Relaxed structures from a DFT study of interstitial Co in ZrO2 (Pca21)

They can include metastable forms and reference structures, such as a clean host or a free molecule. Learned potentials proposed many of the starting structures, and made any amorphous part.

A periodic cell (CoO64Zr32, charge -3), relaxed in r2SCAN with forces of up to 0.27 eV/Å left:
97
Lattice="10.5722 0 0 5.2861 -10.1442 0 5.2861 0 -10.1948" pbc="T T T"
Zr 10.719 -3.871 -10.164
Zr 15.988 -3.891 -10.174
Zr 13.234 -6.368 -10.087
O 11.51 -7.413 -9.107
O 19.927 -9.91 -8.97
O 6.706 -0.089 -8.95
O 14.651 -9.964 -8.938
O 17.265 -5.25 -8.932
O 12.074 -5.047 -8.936
O 9.338 -4.869 -8.943
O 14.664 -4.907 -8.901
O 12.026 -0.181 -8.925
O 8.535 -7.175 -8.396
O 6.03 -2.875 -8.38
O 8.626 -2.175 -8.359
O 13.946 -2.197 -8.425
O 16.563 -7.982 -8.346
O 13.921 -7.233 -8.253
O 11.284 -2.832 -8.349
Co 10.697 -8.773 -7.994
Zr 15.727 -6.264 -7.665
Zr 7.78 -3.896 -7.67
Zr 13.106 -3.867 -7.652
Zr 10.419 -1.162 -7.663
Zr 18.421 -8.96 -7.628
Zr 10.407 -6.402 -7.585
Zr 5.115 -1.144 -7.597
Zr 13.065 -8.947 -7.537
O 14.471 -9.991 -6.357
O 6.535 -5.306 -6.379
O 11.847 -5.335 -6.377
O 9.174 -4.884 -6.378
O 14.476 -4.893 -6.374
O 11.778 -0.209 -6.384
O 9.031 -10.137 -6.303
O 6.643 -0.455 -6.291
O 7.277 -7.992 -5.788
O 15.192 -7.257 -5.813
O 7.271 -2.997 -5.769
O 12.498 -2.953 -5.817
O 4.561 -2.271 -5.806
O 9.889 -2.227 -5.812
O 12.632 -8.057 -5.63
O 9.893 -7.142 -5.613
Zr 10.74 -9.005 -5.29
Zr 16.022 -8.978 -5.133
Zr 13.394 -6.256 -5.108
Zr 8.104 -6.247 -5.085
Zr 10.729 -3.968 -5.132
Zr 5.476 -3.917 -5.108
Zr 13.329 -1.274 -5.063
Zr 8.118 -1.241 -5.083
O 9.357 -9.989 -3.859
O 11.959 -0.223 -3.862
O 14.636 -9.976 -3.844
O 6.703 -5.28 -3.798
O 11.982 -5.28 -3.817
O 9.34 -4.869 -3.793
O 14.626 -4.884 -3.834
O 6.705 -0.206 -3.81
O 5.968 -7.982 -3.323
O 8.614 -7.251 -3.263
O 13.907 -7.244 -3.292
O 5.975 -2.897 -3.268
O 11.282 -2.892 -3.306
O 11.243 -7.967 -3.204
O 3.34 -2.2 -3.226
O 8.626 -2.22 -3.23
Zr 7.803 -9.006 -2.667
Zr 13.007 -8.937 -2.598
Zr 5.106 -6.263 -2.582
Zr 5.138 -1.167 -2.569
Zr 10.391 -1.209 -2.579
Zr 10.359 -6.294 -2.518
Zr 7.751 -3.922 -2.505
Zr 13.025 -3.904 -2.541
O 9.153 -9.951 -1.299
O 14.41 -9.979 -1.34
O 11.75 -5.251 -1.271
O 3.84 -4.865 -1.289
O 1.264 -0.263 -1.342
O 6.5 -0.184 -1.273
O 6.431 -5.264 -1.246
O 9.08 -4.91 -1.233
O 7.264 -7.966 -0.992
O 4.458 -7.288 -0.888
O 12.479 -7.948 -0.726
O 1.936 -2.896 -0.714
O 7.203 -2.845 -0.744
O 4.577 -2.16 -0.701
O 9.868 -2.193 -0.743
O 9.83 -7.259 -0.641
Zr 5.498 -8.904 -0.221
Zr 10.742 -8.959 0.001
Zr 13.368 -6.241 -0.021
Zr 2.797 -1.168 -0.009
Zr 8.095 -1.162 -0.026

A periodic cell (CoO64Zr32, charge -2, atomic moments summing to 1 μB), relaxed in r2SCAN with forces of up to 0.25 eV/Å left:
97
Lattice="10.5722 0 0 5.2861 -10.1442 0 5.2861 0 -10.1948" pbc="T T T"
Zr 10.731 -3.889 -10.161
Zr 16.011 -3.911 -10.186
Zr 13.302 -6.362 -10.105
O 14.621 -9.984 -8.978
O 19.897 -9.989 -9.007
O 6.72 -0.23 -9.011
O 11.553 -7.636 -8.857
O 17.301 -5.303 -8.911
O 12.055 -5.14 -8.895
O 9.354 -4.917 -8.921
O 14.667 -4.903 -8.897
O 11.955 -0.227 -8.949
O 16.556 -7.965 -8.392
O 8.692 -7.31 -8.357
O 6.022 -2.905 -8.381
O 8.647 -2.216 -8.397
O 13.946 -2.189 -8.401
O 13.965 -7.275 -8.309
O 11.279 -2.866 -8.339
Co 10.182 -8.611 -7.866
Zr 18.235 -8.994 -7.652
Zr 7.768 -3.902 -7.663
Zr 10.371 -1.168 -7.681
Zr 5.167 -1.136 -7.654
Zr 12.86 -8.957 -7.612
Zr 15.699 -6.267 -7.649
Zr 13.095 -3.854 -7.643
Zr 10.467 -6.237 -7.533
O 9.122 -10 -6.404
O 14.45 -9.944 -6.404
O 6.531 -5.283 -6.366
O 14.47 -4.87 -6.36
O 9.182 -4.833 -6.359
O 11.781 -0.215 -6.393
O 11.862 -5.253 -6.326
O 6.633 -0.392 -6.31
O 7.237 -7.978 -5.822
O 12.578 -7.964 -5.755
O 15.19 -7.23 -5.789
O 7.26 -2.951 -5.796
O 12.513 -2.896 -5.802
O 4.582 -2.212 -5.822
O 9.888 -2.184 -5.807
O 9.897 -7.086 -5.585
Zr 10.767 -8.943 -5.22
Zr 15.993 -8.976 -5.138
Zr 8.1 -6.241 -5.084
Zr 13.41 -6.237 -5.086
Zr 5.477 -3.888 -5.105
Zr 10.741 -3.902 -5.089
Zr 8.123 -1.203 -5.106
Zr 13.383 -1.208 -5.115
O 9.351 -9.966 -3.887
O 14.63 -9.964 -3.851
O 11.967 -0.217 -3.881
O 6.709 -5.268 -3.788
O 12 -5.264 -3.8
O 9.341 -4.852 -3.779
O 14.651 -4.881 -3.812
O 6.71 -0.18 -3.829
O 5.974 -7.983 -3.315
O 13.922 -7.256 -3.272
O 8.611 -7.25 -3.26
O 5.997 -2.887 -3.275
O 11.284 -2.9 -3.269
O 3.343 -2.191 -3.268
O 11.274 -7.956 -3.236
O 8.627 -2.206 -3.245
Zr 7.783 -8.994 -2.656
Zr 13.03 -8.952 -2.574
Zr 5.133 -6.274 -2.559
Zr 5.138 -1.172 -2.601
Zr 10.394 -1.205 -2.589
Zr 10.378 -6.278 -2.541
Zr 7.766 -3.912 -2.507
Zr 13.052 -3.901 -2.54
O 1.262 -0.256 -1.354
O 9.164 -9.967 -1.336
O 14.435 -9.992 -1.337
O 11.771 -5.281 -1.262
O 3.845 -4.908 -1.27
O 6.507 -0.203 -1.293
O 6.454 -5.276 -1.232
O 9.096 -4.932 -1.225
O 7.258 -7.979 -0.922
O 4.536 -7.308 -0.802
O 4.595 -2.203 -0.754
O 9.868 -2.222 -0.752
O 12.508 -7.982 -0.708
O 9.849 -7.276 -0.694
O 1.947 -2.921 -0.717
O 7.215 -2.889 -0.712
Zr 5.513 -8.975 -0.141
Zr 2.825 -1.194 -0.055
Zr 10.71 -8.985 -0.028
Zr 13.395 -6.276 -0.009
Zr 8.098 -1.191 -0.036

A periodic cell (CoO64Zr32, charge -3), relaxed in r2SCAN with forces of up to 0.22 eV/Å left:
97
Lattice="10.5722 0 0 5.2861 -10.1442 0 5.2861 0 -10.1948" pbc="T T T"
Zr 10.731 -3.876 -10.177
Zr 15.993 -3.903 -10.189
Zr 13.287 -6.402 -10.076
O 14.628 -9.982 -8.996
O 19.896 -9.989 -9.023
O 9.346 -4.886 -8.952
O 6.718 -0.239 -9.024
O 11.973 -0.224 -8.953
O 11.68 -7.586 -8.938
O 17.298 -5.282 -8.93
O 12.063 -5.111 -8.918
O 14.673 -4.917 -8.906
O 16.593 -7.963 -8.402
O 8.664 -7.262 -8.391
O 6.007 -2.892 -8.381
O 8.641 -2.203 -8.401
O 13.945 -2.203 -8.437
O 14.006 -7.287 -8.29
O 11.277 -2.859 -8.347
Co 10.161 -8.504 -8.015
Zr 15.724 -6.281 -7.666
Zr 7.761 -3.881 -7.684
Zr 13.109 -3.859 -7.659
Zr 10.38 -1.155 -7.692
Zr 5.128 -1.101 -7.66
Zr 18.338 -9.008 -7.605
Zr 12.834 -8.948 -7.647
Zr 10.458 -6.226 -7.581
O 14.426 -9.946 -6.424
O 6.542 -5.294 -6.377
O 14.469 -4.893 -6.376
O 9.181 -4.824 -6.381
O 11.755 -0.229 -6.389
O 11.865 -5.272 -6.348
O 6.606 -0.381 -6.34
O 3.767 -0.027 -6.323
O 7.261 -7.992 -5.792
O 12.534 -7.981 -5.778
O 15.189 -7.24 -5.798
O 7.256 -2.955 -5.806
O 12.498 -2.932 -5.826
O 4.571 -2.271 -5.825
O 9.882 -2.187 -5.812
O 9.903 -7.066 -5.607
Zr 10.68 -8.956 -5.294
Zr 15.99 -8.987 -5.16
Zr 13.398 -6.254 -5.113
Zr 8.103 -6.234 -5.098
Zr 5.472 -3.905 -5.114
Zr 10.728 -3.918 -5.114
Zr 13.338 -1.273 -5.075
Zr 8.107 -1.201 -5.132
O 9.336 -9.972 -3.881
O 14.611 -9.964 -3.876
O 6.688 -0.191 -3.856
O 11.942 -0.223 -3.881
O 6.71 -5.278 -3.795
O 11.987 -5.274 -3.817
O 9.335 -4.854 -3.794
O 14.637 -4.891 -3.83
O 5.955 -7.991 -3.333
O 11.253 -7.963 -3.255
O 8.61 -7.252 -3.281
O 13.908 -7.26 -3.296
O 5.985 -2.894 -3.28
O 11.286 -2.89 -3.298
O 8.618 -2.205 -3.262
O 3.341 -2.203 -3.239
Zr 7.776 -9 -2.677
Zr 13.006 -8.954 -2.61
Zr 5.129 -6.279 -2.573
Zr 5.137 -1.164 -2.608
Zr 10.379 -1.198 -2.599
Zr 10.363 -6.291 -2.548
Zr 7.76 -3.915 -2.51
Zr 13.036 -3.919 -2.546
O 14.427 -9.979 -1.362
O 1.268 -0.271 -1.365
O 9.162 -9.96 -1.344
O 11.756 -5.275 -1.277
O 3.834 -4.903 -1.291
O 6.506 -0.194 -1.306
O 6.44 -5.264 -1.247
O 9.089 -4.928 -1.239
O 7.254 -7.965 -0.984
O 4.534 -7.288 -0.821
O 4.599 -2.191 -0.752
O 9.867 -2.217 -0.774
O 12.505 -7.967 -0.747
O 9.842 -7.276 -0.688
O 1.942 -2.929 -0.721
O 7.215 -2.872 -0.733
Zr 5.519 -8.951 -0.149
Zr 2.822 -1.188 -0.071
Zr 10.73 -8.977 -0.017
Zr 13.387 -6.27 -0.026
Zr 8.095 -1.17 -0.047

A periodic cell (CoO128Zr64, charge -3), relaxed in r2SCAN:
193
Lattice="0 10.1442 10.1948 0 10.1442 -10.1948 -10.5722 10.1442 0" pbc="T T T"
O -1.215 10.338 -8.934
O -3.845 15.023 -8.924
O -6.481 15.383 -8.895
O -9.145 20.11 -8.945
O -1.928 13.023 -8.383
O -7.215 18.123 -8.393
Zr -0.163 8.972 -7.662
Zr -2.802 11.325 -7.672
Zr -5.425 14.014 -7.645
Zr -8.049 16.435 -7.637
O -1.43 10.332 -6.391
O -4.048 15.008 -6.365
O -6.68 15.412 -6.358
O -9.347 20.107 -6.411
O -0.715 13.015 -5.856
O -0.694 7.982 -5.801
O -3.35 12.322 -5.839
O -5.959 13.057 -5.762
O -8.645 17.422 -5.818
O -3.363 17.367 -5.845
O -6.002 18.073 -5.846
O -8.625 22.475 -5.848
Zr -2.489 8.96 -5.12
Zr -5.136 11.312 -5.131
Zr -7.746 14.034 -5.087
Zr -2.478 14.026 -5.124
Zr -10.408 16.404 -5.096
Zr -5.121 16.375 -5.119
Zr -7.754 19.098 -5.135
Zr -10.415 21.466 -5.147
O -1.226 10.336 -3.863
O -9.164 20.076 -3.891
O -6.493 20.443 -3.864
O -1.244 5.322 -3.795
O -3.87 9.958 -3.837
O -6.515 10.331 -3.836
O -9.145 15.038 -3.809
O -3.861 15.014 -3.823
O -6.497 15.405 -3.811
O -1.215 15.391 -3.829
O -3.88 20.105 -3.8
O -9.123 25.146 -3.801
O -9.873 22.467 -3.36
O -7.182 23.133 -3.363
O -1.96 7.965 -3.284
O -4.592 12.323 -3.275
O -1.943 13.018 -3.316
O -9.864 17.401 -3.272
O -4.554 17.412 -3.308
O -7.219 18.093 -3.288
O -7.226 13.039 -3.246
O -1.929 18.087 -3.22
Zr -8.079 21.439 -2.661
Zr -0.171 3.883 -2.577
Zr -5.46 8.966 -2.556
Zr -0.18 8.959 -2.595
Zr -8.134 11.332 -2.587
Zr -2.805 11.33 -2.576
Zr -5.448 14.016 -2.552
Zr -0.147 14.018 -2.571
Zr -5.437 19.098 -2.569
Zr -2.82 6.267 -2.535
Zr -8.093 16.4 -2.546
Zr -2.803 16.371 -2.549
O -9.308 20.04 -1.356
O -1.444 5.264 -1.26
O -4.07 9.96 -1.281
O -6.715 10.339 -1.289
O -1.431 10.306 -1.338
O -9.369 15.028 -1.269
O -4.073 15.03 -1.277
O -6.715 15.397 -1.274
O -1.434 15.4 -1.282
O -4.055 20.084 -1.275
O -6.693 20.473 -1.328
O -9.407 25.176 -1.246
O -6.758 25.511 -1.245
O -8.613 22.493 -0.995
O -0.713 7.939 -0.772
O -0.758 12.992 -0.831
O -5.977 18.079 -0.76
O -0.696 2.893 -0.713
O -3.369 7.259 -0.721
O -5.994 7.952 -0.724
O -8.629 12.326 -0.712
O -3.358 12.338 -0.748
O -5.991 13.033 -0.716
O -8.621 17.384 -0.721
O -3.342 17.396 -0.726
O -0.696 18.121 -0.711
O -3.347 22.468 -0.712
O -6.018 23.156 -0.687
O -8.64 27.572 -0.73
Zr -10.339 21.485 -0.126
Zr -2.478 3.883 -0.018
Zr -5.155 6.234 0.002
Zr -7.766 8.978 -0.031
Zr -2.478 8.963 -0.017
Zr -10.409 11.334 -0.02
Zr -5.111 11.332 -0.007
Zr -7.774 14.035 -0.012
Zr -2.455 14.027 -0.011
Zr -10.406 16.421 0.009
Zr -5.123 16.398 -0.003
Zr -7.752 19.114 -0.04
Zr -2.469 19.102 -0.022
Zr -5.127 21.456 -0.013
Zr -10.409 26.558 0.014
Zr -7.864 24.038 0.136
O -1.249 10.305 1.2
O -9.134 20.07 1.193
O -6.487 20.439 1.218
O -1.206 5.248 1.271
O -3.891 9.921 1.277
O -6.51 10.349 1.26
O -9.14 15.025 1.28
O -3.856 15.022 1.268
O -6.5 15.403 1.266
O -1.229 15.423 1.258
O -3.849 20.092 1.267
O -9.469 22.853 1.277
O -9.09 25.33 1.29
O -4.592 7.24 1.834
O -1.928 7.924 1.78
O -9.864 12.329 1.818
O -4.576 12.351 1.802
O -7.224 13.035 1.817
O -1.911 13.035 1.815
O -9.842 17.415 1.821
O -4.572 17.406 1.811
O -7.2 18.082 1.801
O -1.939 18.111 1.827
O -4.553 22.464 1.816
O -9.859 27.593 1.844
O -7.135 23.151 1.919
Co -0.415 11.797 2.217
Zr -0.157 3.891 2.53
Zr -2.788 6.255 2.525
Zr -5.44 8.968 2.524
Zr -8.085 11.329 2.518
Zr -5.44 14.035 2.522
Zr -8.102 16.419 2.544
Zr -2.801 16.4 2.523
Zr -5.463 19.128 2.521
Zr -0.169 9.042 2.566
Zr -2.818 11.298 2.625
Zr -0.12 14.079 2.648
Zr -8.299 21.492 2.575
O -1.421 5.239 3.808
O -6.719 10.33 3.802
O -9.35 15 3.823
O -4.057 15.027 3.818
O -6.692 15.399 3.818
O -1.411 15.48 3.833
O -4.058 20.09 3.808
O -6.688 20.493 3.795
O -4.125 9.937 3.864
O -1.531 10.128 3.908
O -9.249 19.918 3.87
O -9.275 25.195 3.865
O -5.976 13.022 4.335
O -0.717 7.884 4.401
O -3.314 12.324 4.438
O -8.591 17.335 4.411
O -3.35 17.399 4.37
O -5.983 18.094 4.357
O -8.615 22.462 4.436
O -0.662 13.252 4.664
Zr -10.474 21.489 4.938
Zr -5.126 11.343 5.1
Zr -7.756 14.036 5.072
Zr -2.482 14.08 5.132
Zr -10.39 16.395 5.096
Zr -5.127 16.397 5.089
Zr -7.747 19.102 5.084
Zr -2.53 8.881 5.162
O -1.247 10.351 6.377
O -3.888 15.047 6.395
O -6.507 15.402 6.381
O -9.17 20.1 6.361
O -9.869 17.396 6.935
O -4.587 17.42 6.911
O -4.599 12.326 6.95
O -1.997 13.088 7.013
O -7.224 18.091 6.952
O -9.875 22.479 6.963
Zr -0.152 8.987 7.609
Zr -2.799 11.335 7.636
Zr -5.49 14.029 7.676
Zr -8.092 16.382 7.674
O -1.418 10.343 8.919
O -4.093 15.024 8.932
O -9.356 20.107 8.907

A periodic cell (CoO128Zr64, charge -2, atomic moments summing to 1 μB), relaxed in r2SCAN:
193
Lattice="0 10.1442 10.1948 0 10.1442 -10.1948 -10.5722 10.1442 0" pbc="T T T"
O -1.248 10.316 -8.995
O -9.138 20.082 -9.003
O -3.857 15.008 -8.922
O -6.503 15.41 -8.928
O -1.892 12.985 -8.358
O -7.206 18.087 -8.393
Co -0.392 11.687 -7.833
Zr -5.456 14.053 -7.666
Zr -8.1 16.417 -7.653
Zr -0.138 9.01 -7.644
Zr -2.921 11.312 -7.639
O -1.469 10.299 -6.391
O -4.066 15.035 -6.377
O -6.699 15.399 -6.378
O -9.235 19.907 -6.312
O -5.991 13.028 -5.855
O -0.712 7.947 -5.808
O -3.346 12.337 -5.811
O -8.599 17.336 -5.787
O -3.351 17.402 -5.83
O -5.985 18.092 -5.842
O -8.566 22.461 -5.728
O -0.672 13.228 -5.535
Zr -10.392 21.502 -5.191
Zr -2.487 8.954 -5.093
Zr -5.138 11.348 -5.098
Zr -7.768 14.04 -5.119
Zr -2.489 14.065 -5.069
Zr -10.397 16.41 -5.105
Zr -5.127 16.398 -5.104
Zr -7.736 19.1 -5.108
O -6.499 10.307 -3.861
O -1.215 5.258 -3.83
O -3.872 9.962 -3.828
O -1.238 10.352 -3.848
O -9.14 15.014 -3.807
O -3.889 15.043 -3.804
O -6.512 15.406 -3.813
O -1.247 15.462 -3.799
O -9.156 20.11 -3.822
O -3.867 20.108 -3.839
O -6.507 20.475 -3.833
O -9.145 25.187 -3.809
O -7.195 12.997 -3.352
O -1.938 7.961 -3.271
O -4.6 12.329 -3.263
O -9.872 17.405 -3.269
O -4.584 17.418 -3.286
O -1.96 18.109 -3.285
O -1.996 13.08 -3.191
O -7.225 18.089 -3.243
O -9.863 22.487 -3.228
O -7.217 23.193 -3.24
Zr -0.16 3.878 -2.574
Zr -2.797 6.249 -2.561
Zr -5.439 8.954 -2.574
Zr -0.159 8.986 -2.588
Zr -8.081 11.302 -2.65
Zr -2.806 11.332 -2.564
Zr -0.177 14.035 -2.577
Zr -5.457 19.104 -2.561
Zr -8.117 21.484 -2.576
Zr -5.489 14.03 -2.525
Zr -8.099 16.385 -2.526
Zr -2.82 16.407 -2.543
O -1.437 5.251 -1.28
O -4.06 9.945 -1.287
O -6.7 10.327 -1.326
O -1.421 10.34 -1.291
O -4.098 15.028 -1.267
O -1.444 15.408 -1.264
O -9.358 20.105 -1.286
O -4.072 20.099 -1.288
O -6.714 20.48 -1.29
O -9.368 25.171 -1.272
O -9.408 15.021 -1.244
O -6.769 15.361 -1.243
O -8.619 12.333 -0.948
O -0.769 2.833 -0.83
O -5.98 7.938 -0.76
O -0.716 18.085 -0.767
O -3.344 7.256 -0.734
O -0.707 7.964 -0.734
O -3.353 12.325 -0.72
O -6.02 13.014 -0.697
O -0.7 13.039 -0.717
O -8.649 17.418 -0.729
O -3.37 17.402 -0.721
O -6 18.094 -0.725
O -8.626 22.467 -0.707
O -3.363 22.473 -0.729
O -5.994 23.178 -0.722
O -8.627 27.535 -0.726
Zr -10.355 11.321 -0.137
Zr -2.455 3.881 -0.013
Zr -5.118 6.256 -0.011
Zr -7.75 8.969 -0.038
Zr -2.472 8.96 -0.026
Zr -5.135 11.315 -0.016
Zr -2.485 14.028 -0.018
Zr -10.419 16.406 0.017
Zr -5.157 16.378 0.002
Zr -7.778 19.115 -0.033
Zr -2.476 19.095 -0.025
Zr -10.411 21.48 -0.022
Zr -5.136 21.467 -0.036
Zr -7.775 24.182 -0.014
Zr -10.407 26.556 -0.002
Zr -7.862 13.923 0.103
O -6.489 10.295 1.222
O -1.23 5.246 1.266
O -3.852 9.95 1.262
O -1.22 10.337 1.253
O -9.602 12.67 1.325
O -3.852 15.027 1.27
O -9.104 15.159 1.297
O -6.49 15.386 1.295
O -1.213 15.403 1.27
O -9.151 20.108 1.252
O -3.907 20.07 1.26
O -6.52 20.491 1.256
O -9.144 25.169 1.276
O -4.571 7.259 1.805
O -1.935 7.957 1.813
O -4.57 12.323 1.815
O -1.935 13.03 1.811
O -9.867 17.44 1.839
O -4.593 17.392 1.829
O -7.224 18.118 1.802
O -1.929 18.089 1.793
O -9.872 22.475 1.818
O -4.604 22.49 1.797
O -7.23 23.187 1.818
O -9.84 27.553 1.811
O -7.182 13.015 1.896
Zr -2.804 6.254 2.525
Zr -5.459 8.983 2.518
Zr -0.165 8.973 2.53
Zr -2.807 11.329 2.52
Zr -5.44 14.016 2.548
Zr -0.161 14.04 2.528
Zr -2.796 16.407 2.526
Zr -5.462 19.103 2.519
Zr -8.092 21.478 2.517
Zr -8.281 11.339 2.595
Zr -8.061 16.426 2.555
Zr -0.123 3.922 2.668
O -1.416 5.322 3.833
O -4.057 9.95 3.805
O -1.431 10.336 3.799
O -6.678 10.351 3.796
O -4.05 15.03 3.821
O -6.683 15.422 3.835
O -1.421 15.41 3.811
O -9.352 20.111 3.786
O -4.108 20.102 3.83
O -6.721 20.479 3.801
O -9.359 25.155 3.823
O -9.288 15.045 3.865
O -0.717 13.028 4.342
O -6.002 18.088 4.347
O -8.633 22.48 4.35
O -0.699 7.982 4.389
O -3.35 12.331 4.352
O -5.951 13.068 4.422
O -8.648 17.422 4.373
O -3.354 17.41 4.356
Zr -10.419 21.473 5.05
Zr -2.493 8.965 5.071
Zr -5.133 11.319 5.063
Zr -2.481 14.036 5.067
Zr -7.734 14.051 5.118
Zr -10.413 16.41 5.102
Zr -5.112 16.395 5.075
Zr -7.764 19.103 5.061
O -1.229 10.341 6.333
O -9.166 20.084 6.31
O -3.855 15.027 6.367
O -6.491 15.413 6.38
O -4.588 12.328 6.923
O -1.947 13.025 6.876
O -9.867 17.403 6.921
O -4.567 17.404 6.903
O -7.224 18.099 6.903
O -9.875 22.471 6.85
Zr -0.185 8.958 7.594
Zr -2.807 11.336 7.62
Zr -5.439 14.029 7.641
Zr -8.09 16.405 7.648
O -9.324 20.056 8.842
O -1.433 10.303 8.859
O -4.063 15.027 8.92
O -6.712 15.402 8.92

A periodic cell (CoO64Zr32, charge +2, net moment 1 μB), relaxed in HSE06 with forces of up to 0.11 eV/Å left:
97
Lattice="10.5722 0 0 5.2861 -10.1442 0 5.2861 0 -10.1948" pbc="T T T"
Zr 10.685 -8.954 -10.165
Zr 16.304 -8.936 -10.172
Zr 8.052 -1.323 -10.169
Zr 13.413 -1.235 -10.189
Co 13.796 -8.745 -9.976
O 14.824 -9.953 -8.964
O 20.03 -10.022 -8.883
O 12.011 -5.21 -8.917
O 17.309 -5.218 -8.924
O 9.376 -4.892 -8.919
O 14.656 -4.944 -8.925
O 12.154 -0.132 -8.901
O 6.893 -0.042 -8.947
O 13.851 -7.41 -8.565
O 6.063 -2.801 -8.475
O 11.252 -7.929 -8.352
O 16.648 -7.901 -8.397
O 8.659 -7.29 -8.426
O 11.314 -2.82 -8.434
O 13.965 -2.253 -8.403
O 8.67 -2.218 -8.409
Zr 15.711 -6.269 -7.658
Zr 18.395 -8.937 -7.579
Zr 10.388 -6.27 -7.631
Zr 7.771 -3.894 -7.642
Zr 13.034 -3.87 -7.621
Zr 5.123 -1.235 -7.609
Zr 10.424 -1.19 -7.639
Zr 12.979 -8.915 -7.442
O 14.375 -10.021 -6.363
O 6.452 -5.264 -6.39
O 11.75 -5.251 -6.363
O 9.093 -4.92 -6.361
O 14.403 -4.924 -6.383
O 6.43 -0.162 -6.354
O 11.738 -0.165 -6.376
O 9.098 -10.006 -6.316
O 15.03 -7.359 -5.983
O 9.79 -7.318 -5.862
O 7.161 -2.869 -5.88
O 12.46 -2.875 -5.856
O 4.527 -2.246 -5.866
O 9.824 -2.242 -5.878
O 7.158 -7.939 -5.824
O 12.405 -7.919 -5.764
Zr 15.977 -8.969 -5.119
Zr 8.073 -6.274 -5.08
Zr 13.358 -6.237 -5.085
Zr 5.421 -3.906 -5.11
Zr 10.694 -3.9 -5.089
Zr 8.069 -1.232 -5.088
Zr 13.344 -1.23 -5.08
Zr 10.663 -8.968 -5.04
O 9.331 -9.996 -3.764
O 14.635 -9.985 -3.82
O 11.982 -5.274 -3.819
O 6.7 -5.243 -3.832
O 9.35 -4.932 -3.817
O 14.629 -4.917 -3.839
O 6.703 -0.194 -3.83
O 11.971 -0.198 -3.845
O 11.275 -7.975 -3.253
O 5.988 -7.938 -3.33
O 8.646 -7.312 -3.306
O 13.95 -7.297 -3.339
O 5.998 -2.858 -3.322
O 11.284 -2.875 -3.316
O 3.36 -2.235 -3.306
O 8.646 -2.229 -3.325
Zr 7.704 -8.986 -2.628
Zr 13.076 -8.988 -2.594
Zr 5.109 -6.268 -2.555
Zr 7.757 -3.883 -2.578
Zr 13.027 -3.913 -2.58
Zr 10.4 -6.3 -2.539
Zr 5.122 -1.228 -2.543
Zr 10.405 -1.195 -2.541
O 14.392 -9.978 -1.255
O 11.769 -5.277 -1.271
O 6.492 -5.232 -1.284
O 3.85 -4.887 -1.287
O 9.148 -4.878 -1.29
O 6.506 -0.204 -1.282
O 1.131 -0.136 -1.279
O 8.974 -9.943 -1.202
O 7.208 -7.863 -0.784
O 12.584 -7.911 -0.795
O 4.603 -7.263 -0.757
O 7.204 -2.878 -0.771
O 12.468 -2.9 -0.802
O 4.55 -2.198 -0.763
O 9.856 -2.226 -0.764
O 9.841 -7.334 -0.703
Zr 13.407 -6.222 0
Zr 8.057 -6.091 -0.032
Zr 5.444 -3.868 -0.004
Zr 10.737 -3.903 -0.015

A periodic cell (CoO64Zr32, charge +1, net moment 2 μB), relaxed in HSE06 with forces of up to 0.12 eV/Å left:
97
Lattice="10.5722 0 0 5.2861 -10.1442 0 5.2861 0 -10.1948" pbc="T T T"
Zr 16.231 -8.97 -10.166
Zr 10.703 -8.938 -10.178
Zr 18.677 -6.228 -10.187
Zr 10.727 -3.861 -10.179
Zr 16.031 -3.886 -10.193
Zr 8.098 -1.272 -10.172
Zr 13.42 -1.21 -10.187
Co 13.781 -8.645 -9.984
O 14.764 -10.008 -8.922
O 20.002 -9.984 -8.895
O 12.001 -5.209 -8.902
O 17.295 -5.231 -8.908
O 9.368 -4.893 -8.909
O 14.648 -4.883 -8.916
O 12.112 -0.151 -8.9
O 6.827 -0.096 -8.923
O 11.276 -7.921 -8.373
O 16.624 -7.922 -8.38
O 8.658 -7.274 -8.398
O 13.894 -7.283 -8.402
O 6.039 -2.832 -8.419
O 11.31 -2.841 -8.392
O 8.67 -2.23 -8.394
O 13.958 -2.21 -8.372
Zr 15.692 -6.263 -7.653
Zr 18.385 -8.938 -7.6
Zr 10.402 -6.256 -7.629
Zr 7.768 -3.892 -7.63
Zr 13.051 -3.863 -7.617
Zr 5.136 -1.2 -7.626
Zr 10.428 -1.197 -7.618
Zr 13.014 -8.928 -7.49
O 6.473 -5.254 -6.366
O 11.77 -5.243 -6.355
O 9.119 -4.904 -6.355
O 14.422 -4.899 -6.366
O 11.77 -0.169 -6.366
O 9.129 -9.985 -6.343
O 14.403 -9.996 -6.343
O 6.463 -0.158 -6.348
O 15.101 -7.306 -5.894
O 7.203 -7.942 -5.823
O 12.453 -7.92 -5.771
O 9.83 -7.289 -5.845
O 7.197 -2.868 -5.844
O 12.487 -2.87 -5.833
O 4.56 -2.217 -5.847
O 9.846 -2.219 -5.835
Zr 10.698 -8.951 -5.054
Zr 16.005 -8.958 -5.11
Zr 8.085 -6.261 -5.08
Zr 13.382 -6.235 -5.081
Zr 5.446 -3.89 -5.092
Zr 10.721 -3.894 -5.077
Zr 8.086 -1.211 -5.072
Zr 13.373 -1.205 -5.089
O 9.35 -9.983 -3.807
O 14.653 -9.972 -3.81
O 12.005 -5.259 -3.809
O 6.723 -5.24 -3.809
O 9.368 -4.914 -3.808
O 14.658 -4.907 -3.818
O 6.718 -0.175 -3.817
O 11.994 -0.19 -3.827
O 11.284 -7.957 -3.251
O 5.995 -7.933 -3.34
O 8.66 -7.296 -3.301
O 13.95 -7.28 -3.307
O 6.012 -2.85 -3.298
O 11.291 -2.87 -3.287
O 3.371 -2.221 -3.3
O 8.655 -2.2 -3.285
Zr 7.729 -8.969 -2.603
Zr 13.081 -8.968 -2.571
Zr 7.759 -3.866 -2.555
Zr 13.047 -3.897 -2.559
Zr 5.128 -6.267 -2.535
Zr 10.401 -6.282 -2.527
Zr 5.12 -1.188 -2.542
Zr 10.423 -1.181 -2.536
O 9.086 -9.987 -1.271
O 14.428 -9.958 -1.257
O 11.768 -5.261 -1.26
O 6.477 -5.197 -1.268
O 3.844 -4.886 -1.27
O 9.142 -4.872 -1.278
O 6.54 -0.209 -1.275
O 1.187 -0.133 -1.266
O 7.118 -7.797 -0.869
O 12.545 -7.919 -0.771
O 1.921 -2.884 -0.764
O 4.576 -2.205 -0.755
O 4.559 -7.258 -0.744
O 9.826 -7.306 -0.686
O 7.228 -2.873 -0.728
O 9.877 -2.2 -0.738
Zr 8.053 -6.104 -0.008
